First-principles data

Task: estimate the PET-OMAD-S (machine-learned potential) result for In₃N₂Sb (P31m, trigonal).
Answer: B0 81 GPa

Q: What does r2SCAN meta-GGA give for AsF3 (P63/mmc)?
A: The computed Eg (direct) is 4.058 eV.

Q: What does r2SCAN+rVV10 give for SnZnSeTe (P2₁/m, monoclinic)?
A: The electron effective mass m* is 0.30 m_e.

Task: estimate the PBEsol+DMFT result for CuNiO₂ (I4₁22, tetragonal) ((100) in-plane biaxial strain of +3%).
Answer: computed VBM–CBM gap 2.10 eV
Measurements on CuNiO2 (phase not stated) find a band gap of 2.4 eV (sol-gel film on p-Si).

Task: estimate the DFT-LDA result for ScZrBi (I4/mmm, tetragonal) ((110) in-plane biaxial strain of -1.5%).
Answer: computed VBM–CBM gap 0.00 eV

Q: What does SevenNet-l3i5 (machine-learned potential) give for FeCoSe₃ (Cmc2₁, orthorhombic)?
A: The B0 is 122 GPa.

Task: estimate the rigid-ion Morse (force field) result for Al₂SiO₅ (Pnnm, orthorhombic).
Answer: volume 10.5 Å³ per atom
As measured, it has a volume of 10.71 Å³/atom (295 K, diffraction).

Task: estimate the r2SCAN+D3(BJ) result for C₂N₄O₄S₃ (C2/c, monoclinic) ((001) in-plane biaxial strain of -1%).
Answer: computed VBM–CBM gap 1.89 eV

Task: estimate the WC result for CdScAlSe2Te2 (C2) (remark: doubtful: it includes the strain energy of another functional's geometry).
Answer: enthalpy of formation -0.75 eV/atom

Task: estimate the HSE06 hybrid DFT result for bcc Mo (-1.2% axial strain in the [001] direction).
Answer: computed VBM–CBM gap 0.00 eV
In the lab, unstrained Mo (Im-3m) shows a band gap of 0 eV (a metal, no gap).

Q: What does MACE-MPA-0 (machine-learned potential) give for Ta₃Ni₄ (I4/mmm, tetragonal) (+1% axial strain in the [100] direction)?
A: The volume is 14.0 Å³ per atom.

Q: What does HISS give for FePdS₂ (P6̄m2, hexagonal)?
A: The average DOS within approximately ±0.2 eV of the Fermi level is 0.289 states/eV per atom, the spin polarization near EF is 66.14 % and the maximum spin magnetic moment on a single atom is 3.250 μ_B.